With GGA-PBEsol, we obtain for Ca2BiI [P3m1] a bulk modulus B_0 of 26 GPa.

With PET-MAD-S 1.6 (machine-learned potential), we obtain for Mg₃Ir₄Si [I4/mmm] a bulk modulus B_0 of 175 GPa.

With PET-OMat-S (machine-learned potential), we obtain for Zn₄FePtScLa [Amm2] a bulk modulus B_0 of 69 GPa.

With MACE-MPA-0 (machine-learned potential), we obtain for InAgRuMg [P4̄2m] a bulk modulus B_0 of 102 GPa.

With DFT-LDA, we obtain for GaNi₂Co [P4/mmm] a bulk modulus B_0 of 225 GPa.

With MACE-MPA-0 (machine-learned potential), we obtain for CaAuAg3 [I4mm] a bulk modulus B_0 of 57 GPa.

With r²SCAN, we obtain for Ru₁₁Si₅ [Pm3̄m] (lattice parameters set to Fe₁₁Si₅ values) a bulk modulus B_0 of 678 GPa.

With r²SCAN, we obtain for CdLaPO [R3̄m] a bulk modulus B_0 of 86 GPa.

Calculations on Zn₃STe₂ [Imm2] with PET-OMat-S (machine-learned potential) yield a bulk modulus B_0 of 48 GPa.

Calculations on TiAg₂Cl₆ [R3̄] with r2SCAN+D3(BJ) yield a bulk modulus B_0 of 27 GPa.

In experiments on VLuO4 (I41/amd), the bulk modulus is 147 GPa (powder, high-pressure X-ray diffraction in methanol-ethanol). Calculations on zircon-type VLuO₄ [I4₁/amd] with GGA-PBEsol yield a bulk modulus B_0 of 147 GPa.

With SevenNet-l3i5 (machine-learned potential), we obtain for MnSiN₂ [P6₃/mmc] (remark: not the ground state; doubtful: it relaxed to a cell whose proportions differ from the given one's by over 8%) a bulk modulus B_0 of 152 GPa.

Calculations on PbGeBr₄ [P2/m] with rVV10 yield a bulk modulus B_0 of 20 GPa.

With PET-OMat-S (machine-learned potential), we obtain for Ag₂Nb [Immm] a bulk modulus B_0 of 129 GPa.

With GGA-PBEsol, we obtain for FeK₂Se₂ [Ibam] a bulk modulus B_0 of 25 GPa.

Calculations on Sr₂PI [R3̄m] (lattice parameters set to Sr₂AsI values) with PET-OMat-S (machine-learned potential) yield a bulk modulus B_0 of 23 GPa.

With GGA-PBEsol, we obtain for Mg₄RbSb₃ [P4/mmm] a bulk modulus B_0 of 23 GPa.

Calculations on MgScHf [I4mm] with MACE-MPA-0 (machine-learned potential) yield a bulk modulus B_0 of 64 GPa.

With r2SCAN+rVV10, we obtain for RuHfBr₆ [P3̄1m] a bulk modulus B_0 of 16 GPa.

Calculations on FeRuZrGe [F4̄3m] with r²SCAN yield a bulk modulus B_0 of 211 GPa.

With GGA-PBEsol, we obtain for RhCo [Pnma] a bulk modulus B_0 of 237 GPa.

Calculations on Au₅Pt₃ [Cmmm] with PET-MAD-S 1.6 (machine-learned potential) (remark: doubtful: it relaxed to a cell whose proportions differ from the given one's by over 8%) yield a bulk modulus B_0 of 152 GPa.

Calculations on AlAgPdHf [F4̄3m] with HISS yield a bulk modulus B_0 of 150 GPa.

With HSE, we obtain for Sn₄Ag₂Pt [C2/m] a bulk modulus B_0 of 77 GPa.

With MACE-MPA-0 (machine-learned potential), we obtain for GaRhSc [Pnma] a bulk modulus B_0 of 112 GPa.

Calculations on Ga₂CoTa [Cmcm] with r²SCAN yield a bulk modulus B_0 of 188 GPa.

Calculations on PtMo₃B₄ [Pmmm] with PET-OMat-S (machine-learned potential) yield a bulk modulus B_0 of 276 GPa.

Calculations on ScNaTe₂ [P6₃/mmc] with r²SCAN yield a bulk modulus B_0 of 36 GPa.

With r²SCAN, we obtain for Cs2KGaF6 [Fm-3m] a bulk modulus B_0 of 39 GPa.

Calculations on TaSr₆S₈ [Fm3̄m] with SevenNet-0 (machine-learned potential) yield a bulk modulus B_0 of 46 GPa.

Calculations on Mg2CdZn2Se5 [I-4m2] with PET-OMat-S (machine-learned potential) yield a bulk modulus B_0 of 48 GPa.

With Stillinger-Weber (force field), we obtain for Zn3SeTe2 [I-4m2] a bulk modulus B_0 of 67 GPa.